Calculated properties

ilmenite-type zinc metastannate by WC → computed lowest direct band-gap energy E_dir 1.540 eV [measured: optical gap 3.7 eV (at an unstated temperature, by optical absorption)]
RuNa2Br6 (R-3), at the lattice parameters of Ag2RuBr6 by rev-vdW-DF2 → density of electronic states g(E) within roughly 0.2 eV on either side of the Fermi level 0.554 states/eV per atom, electron spin polarization in an energy window around EF -96.13 %, largest on-site spin moment 1.328 μB
V5Zr4 (I4/mmm), at the lattice parameters of Ta4V5 by r2SCAN → average nearest-neighbor distance ⟨dNN⟩ 2.592 Å, average of the 14 shortest interatomic distances from the Zr site 2.938 Å
LaRuIrAsP (C2221) by HSE06 → density of electronic states g(E) within roughly 0.4 eV on either side of the Fermi level 0.339 states/eV per atom
Y6Co4AgAu (I4/mmm) by r2SCAN → density of electronic states g(E) within roughly 0.4 eV on either side of the Fermi level 0.561 states/eV per atom, electron spin polarization in an energy window around EF 14.29 %, largest on-site spin moment 1.474 μB
GaInNa2Te4 (Fmm2) by SevenNet-l3i5 (machine-learned potential) → atomic volume 37.9 Å³/atom
CrIr2Rh (P4/mmm) by r2SCAN → crystallographic density Dx 16.29 g/cm³, average nearest-neighbor distance ⟨dNN⟩ 2.687 Å, unit-cell parameter a 3.805 Å, cell length c 3.796 Å, average of the 12 shortest interatomic distances from the Ir site 2.689 Å
AlNi4Y2Ge3 (P-4m2), under uniaxial strain of +1.5% in the [100] direction by HISS → computed electronic band gap 0.00 eV